Simulation summary

1. orthorhombic GdPd (Cmcm, orthorhombic): r²SCAN+rVV10 formation energy -0.8 eV/atom [experimental value: formation enthalpy = -165 kJ/mol (by direct synthesis calorimetry)]
2. KEuSiS4 (P21): DFT-HSE06 formation energy -1.4 eV/atom
3. defect chalcopyrite HgIn2Te4 (I-4, tetragonal): DFT-HSE06 volume 36 Å³/atom [experimental value: volume = 33.81 Å³/atom (diffraction)]
4. rhombohedral Na3Sn2ClF6 (R-3c, rhombohedral): r²SCANh formation energy -2.6 eV/atom